Formula & Space group & Case & lab value & Functional & Volume [Å³/atom] \\
\hline
ordered Sc0.75In0.25N & R-3m & -4.5% uniaxial strain along [0001] & - & PET-OMAD-S+D3(BJ) (machine-learned potential) & 10.9 \\
anatase TiO2 & - & - & volume 11.36 Å³/atom (diffraction) & GFN1-xTB (tight binding) & 10.2 \\
hcp V & P63/mmc & - & V (Im-3m): volume 13.88 Å³/atom (diffraction) & GGA-PBE & 13.9 \\
Ag1 Cu1 Ga2 Se4 & I-4 & - & - & GGA-PBEsol & 22.9 \\
ordered Ga1.5Al0.5O3 & Cm & - & - & GFN1-xTB (tight binding) & 11.1 \\
TaMoS2Te2 & P3m1 & - & - & DFT-LDA & 21.0 \\
rock-salt HfN & Fm-3m & +1.5% biaxial strain in the (001) plane & unstrained HfN (Fm-3m): volume 11.53 Å³/atom (diffraction) & MACE-MPA-0 (machine-learned potential) & 11.9 \\
8H-SiC & P63mc & - & volume 10.34 Å³/atom (8-layer polytype, diffraction) & PET-OMat-S (machine-learned potential) & 10.5 \\